formula & symmetry & case & method & remark & result & measured \\
\hline
RaMoF6 & R-3m & Cl substituting for F, 1 in 18 & DFT (r2SCAN) & doubtful: the cells may differ in a second way, such as a distortion that only some of them made, so their differences needn't come from the stated change & length of lattice vector a 7.823 Å; lattice parameter c 7.633 Å; mean dopant–nearest-neighbour distance 2.350 Å; relative change in volume per atom 5.260 % & - \\
WPt5 & R32 & neutral Pt vacancy (next to 9 Pt and 3 W), 24-atom cell, W-rich & DFT (r2SCAN) & - & energy of formation 1.10 eV & - \\
trigonal ILiO₃ & P3, trigonal & Cd atom occupying a Li lattice site (CdLi), 1 of 6 replaced & HSEsol & - & calculated widest band gap in the vicinity of the Fermi level 4.404 eV; calculated gap between the highest occupied and lowest unoccupied levels 0.150 eV; total magnetization of the cell 0.993 μ_B; maximum local spin moment 0.060 μ_B & undoped ILiO3 (P63): band gap = 4.43 eV (experimental indirect gap at room temperature) \\
orthorhombic CsCuSe & Cmcm, orthorhombic & neutral Cs self-interstitial (Csᵢ), 36-site supercell, all Δμ = 0 relative to the elemental phases & MACE-MPA-0+D3(BJ) (machine-learned potential) & - & energy of formation -0.20 eV & - \\
orthorhombic BaIn₅Ir₂ & Immm, orthorhombic & (100) surface plane, 8.7 Å thick film & DFT (r2SCAN) & - & mean nearest-neighbour distance 2.756 Å; geometric slab thickness excluding atomic radii 7.281 Å; min. internuclear distance 2.570 Å & - \\
Cu2ZnSiSe4 & P1 & - & PET-OMAD-S (machine-learned potential) & - & ΔHf -0.38 eV/atom & - \\
hexagonal CuHo₃S₇Si & P6₃, hexagonal & neutral S vacancy (VS) (site 1 of 3), simulation box of 24 atoms & DFT-PBEsol & doubtful & total magnetization of the cell 23.56 μ_B; maximum local spin moment 3.702 μ_B & - \\
orthorhombic ScTi₃ & Cmcm, orthorhombic & (001) surface plane, 4.7 Å thick film & DFT (r2SCAN) & - & specific surface energy 1.70 J/m² & - \\
tetragonal AgBeCl₄Cu & I4̄, tetragonal & - & PET-OMAD-S (machine-learned potential) & - & G_VRH 7.14 GPa; modulus of elasticity (Hill average) 19.65 GPa; maximum zone-centre phonon frequency ω_max of the modelled cell 538.7 cm⁻¹; mixing enthalpy with respect to I4̄2m BeCu₂Cl₄ and I4̄2m BeAg₂Cl₄ 1.384 meV/atom; νH 0.376; aggregate compressional wave velocity VP 3.217 km s⁻¹ & - \\
Ni₂TaTe₃ & - & Pd atom occupying a Ni lattice site (PdNi) (9-fold site) in a sheet, 1 of 12 replaced & WC & doubtful: the result may have an error that comes from the set-up or the analysis & workfunction 4.57 eV & - \\
HfZr5Ru4 & P4/mmm & (110) surface, 9.1 Å film & DFT (r2SCAN) & - & workfunction 4.12 eV & - \\
monoclinic N₄RuTiZr₂ & P2₁/m, monoclinic & (010) surface plane, 4.8 Å thick film & hybrid DFT (HSE06) & - & density of states within about 0.2 eV of the Fermi energy 0.232 states/eV per atom & - \\
monoclinic AlAs₂In₂Sb & Cm, monoclinic & (010) surface plane, 4.3 Å thick film & PET-OMAD-S (machine-learned potential) & - & specific surface energy 0.47 J/m² & - \\
cubic CrF₆La & Fm3̄m, cubic & - & MACE-MPA-0 (machine-learned potential) & - & G_VRH 30.02 GPa; modulus of elasticity (Hill average) 79.07 GPa; elastic stiffness coefficient c11 177.1 GPa; elastic stiffness coefficient c12 19.52 GPa; elastic stiffness coefficient c44 13.62 GPa; νH 0.317 & - \\
CaGeO3 perovskite & Pnma & Pt substituting for Ca, 1 in 8 & DFT (r2SCAN) & - & substitutional energy 8.65 eV & - \\
tetragonal AuCo₂Hf₂ & P4/mbm, tetragonal & (100) surface plane, 3.5 Å thick film & HSE03 & doubtful: it includes the strain energy of another functional's geometry & specific surface energy 1.37 J/m² & - \\